DFT results

crystal; symmetry; system; functional; volume per atom [Å3/atom]; measured
monoclinic MgSn4S3Se2; Cm; -; PBE; 25.3; -
vysotskite (PdS); P42/m; at 12 GPa; MACE-MPA-0 (machine-learned potential); 16.6; PdS (P42/m) at ambient pressure: volume 17.08 Å³/atom (diffraction)
orthorhombic TiWO5; Amm2; -; r2SCAN; 12.9; -
rhombohedral Al2O3; R3m; ε_[0001] = +1.2%, uniaxial; PBEsol; 9.1; unstrained Al2O3 (R-3c): volume 8.49 Å³/atom (298 K, diffraction)
Hf2S2TeSe; P3m1; -; PBE+D3(BJ); 23.9; -
Ti2SiGe; C2/m; -; r2SCAN; 15.3; -
trigonal Au4Cu2Pd3In3; P3m1; -; r2SCAN; 19.3; -
beta-MgPd3; Pm-3m; -; PBEsol; 14.9; -
monoclinic W2NbCN2; Cm; ordering with Cm symmetry, 44% of pairs unlike; PET-OMat-S (machine-learned potential); 11.3; -
trigonal ordered In0.5Al0.5N; P3m1; (0001) biaxial strain, ε = +1%; PBE; 13.5; -
hcp Al; -; hexagonal close-packed starting structure; EAM (force field); 16.8; Al (Fm-3m): volume 16.41 Å³/atom (diffraction)
Cs2TiCl6; Fm-3m; at 4.5 GPa; PBE; 26.1; Cs2TiCl6 (Fm-3m) at ambient pressure: volume 29.64 Å³/atom (diffraction)
monoclinic ordered TiSi0.75Ge0.25; P2/m; (100) biaxial strain, ε = -1%; PET-OMAD-S (machine-learned potential); 14.5; -
monoclinic Ca5CdO6; Cm; ε_[100] = -1.5%, uniaxial; PET-OMAD-S (machine-learned potential); 15.8; -
trigonal ordered CdS0.5Te0.5; P3m1; (0001) biaxial strain, ε = -0.75%; PBEsol; 28.8; -
rhombohedral Na2Mn3VO8; R-3m; pressurized to 2 GPa; PET-OMat-S (machine-learned potential); 11.6; -
rhombohedral NaBiS2; R-3m; -; rev-vdW-DF2; 23.8; -
orthorhombic Cs2NiSb2; Cmcm; -; PBE; 38.7; -
tetragonal PbTiO3; P4mm; +2.4% uniaxial strain along [110]; LDA; 12.0; unstrained PbTiO3 (P4mm): volume 12.63 Å³/atom (diffraction)
tetragonal CdF2; P42/mnm; -; r2SCAN; 15.4; CdF2 (Fm-3m): volume 13.03 Å³/atom (diffraction)
Ni; -; -; r2SCAN; 10.6; volume 10.94 Å³/atom (293 K, diffraction)
monoclinic ordered Sn0.5Ge0.5S0.5Te0.5; Cm; ε_[010] = -2%, uniaxial; PBE; 27.0; -
orthorhombic Li2MnF4; Cmmm; (001) biaxial strain, ε = +2%; MACE-MPA-0 (machine-learned potential); 12.5; -
monoclinic NaBiO2; C2/c; ε_[001] = +1.5%, uniaxial; MACE-MPA-0 (machine-learned potential); 16.0; unstrained NaBiO2 (C2/c): volume 15.60 Å³/atom (diffraction)
rhombohedral ordered Sn0.2Ge0.8; R3m; (010) biaxial strain, ε = +2.4%; MACE-MPA-0 (machine-learned potential); 26.4; -
orthorhombic NdFeSn; Amm2; -; PBE; 22.3; -
C15 CaAl2; Fd-3m; -; PET-OMAD-S (machine-learned potential); 20.9; volume 21.49 Å³/atom (diffraction)
cubic TiSi; F-43m; pressurized to 12 GPa; MACE-MPA-0 (machine-learned potential); 21.2; -
rhombohedral GeBiSbSe4; R3m; -; rev-vdW-DF2; 26.7; -
monoclinic In3Al3P2As4; Cm; (010) biaxial strain, ε = -0.8%; PET-OMat-S (machine-learned potential); 25.1; -
trigonal ordered In0.25Ga0.75P; P3m1; -; GFN1-xTB (tight binding); 23.2; -
tetragonal TlAl2CSb; P4mm; -; LDA; 21.1; -